SrO2 (C2/c), (010) surface, 7.6 Å film | r2SCAN+rVV10 | surface formation energy: 1.26 J/m²
tetragonal AuKSe2 (P4/mbm, no. 127) | HSE06 hybrid DFT | lattice constant a: 7.888 angstrom | lattice constant c: 3.691 angstrom | volumetric mass density: 5.698 g cm⁻³ | mean nearest-neighbour (NN) spacing: 2.742 angstrom | average distance from Se to its 2 nearest neighbors: 2.480 angstrom [observed: a = 7.699, c = 3.665 Å (diffraction)]
IrO2 (P42/mnm) | rMS-RPBEl | electronic density of states near the Fermi level (within about 0.4 eV): 0.463 states/eV per atom
tetragonal IrRuLaP2 (100) surface (P4/nmm, no. 129), 4.2 Å thick film | vdW-DF-C09 (remark: doubtful: it includes the strain energy of another functional's geometry) | surface formation energy: 1.90 J/m²
hexagonal PtY2Si3 (P6/mmm, no. 191), Cu_Pt defect, 1 in every 4 substituted | DFT (PBEsol) | electronic density of states near the Fermi level (within about 0.4 eV): 0.344 states/eV per atom
SC16 GaAs, Bi_Ga defect, 1 in every 16 substituted | r2SCAN meta-GGA | ΔE_sub: 1.30 eV
monoclinic CuTeSeCl (P21/c, no. 14), free-standing 2D crystal, number of layers: 3 | rVV10 | ionization potential (IP): 5.44 eV
monoclinic InCuY4 (100) surface (P21/m, no. 11), 10.4 Å thick film | HISS | theoretical energy gap: 0.00 eV
InGaSeTe (P63mc), sheet, 3 layers | DFT-LDA (remark: doubtful) | ionization potential (IP): 5.81 eV
Sc3Ga4Ge2 (P-62m) | PET-MAD-S 1.6 (machine-learned potential) | atomic volume: 17.9 Å³/atom
triclinic In4Pd5Pt4 (P-1, no. 2), Va_Pt (q = 0) defect (site 1 of 2), supercell of 26 atoms | optB88-vdW | electronic density of states near the Fermi level (within about 0.4 eV): 0.436 states/eV per atom
orthorhombic SnZr2 (001) surface (Pnma, no. 62), 13.7 Å thick film | DFT (PBEsol) | surface formation energy: 1.87 J/m²
rhombohedral Ga5InNP4As (R3, no. 146) | PET-OMAD-S (machine-learned potential) | formation energy per atom: -0.30 eV/atom
tetragonal InNiRh2B (P4/mmm, no. 123) | WC (remark: doubtful: the average over energy may be far from the value at the Fermi level itself, and can even change the other way) | electronic density of states near the Fermi level (within about 0.4 eV): 0.398 states/eV per atom
tetragonal RhIr2Cr (100) surface (I4/mmm, no. 139), 5.7 Å thick film | DFT-LDA | WF: 5.00 eV
tetragonal BiAu3Mg2 (P4/mmm, no. 123) | optB88-vdW | electronic density of states near the Fermi level (within about 0.2 eV): 0.360 states/eV per atom
orthorhombic AlGaBAs3 (100) surface (Imm2, no. 44), 7.5 Å thick film | r2SCAN meta-GGA | surface formation energy: 0.75 J/m²
monoclinic Ge2BiSbSe5 (Cm, no. 8), Bi_Ge (q = 0) defect (site 1 of 2), 36-atom simulation cell, with respect to the elemental phases | PET-OMat-S (machine-learned potential) | formation energy E_f: -0.12 eV
Zr3PtNi2Zn3 (P31m), neutral Zn-on-Zr antisite, 27-atom cell, from the pure elements | HSE06 hybrid DFT (remark: doubtful: it includes the strain energy of another functional's geometry) | formation energy E_f: 1.43 eV
tetragonal Rb2SiH5F (100) surface (I4mm, no. 107), 8.6 Å thick film | PET-MAD-S 1.6+D3(BJ) (machine-learned potential) | surface formation energy: 0.31 J/m²
orthorhombic RuLa3 (Pnma, no. 62), Pt_Ru defect, 1 in every 8 substituted | DFT (PBEsol) | electronic density of states near the Fermi level (within about 0.4 eV): 1.149 states/eV per atom
Al5P2As2Sb (R3m) | DFT (PBEsol) | bulk modulus B0: 72 GPa
KRhF6 (R-3) | HSE12s | theoretical energy gap: 2.47 eV
rhombohedral Pd4HfSc3 (11-20) surface (R-3m, no. 166), 11.6 Å thick film | r2SCAN meta-GGA | electronic density of states near the Fermi level (within about 0.2 eV): 0.687 states/eV per atom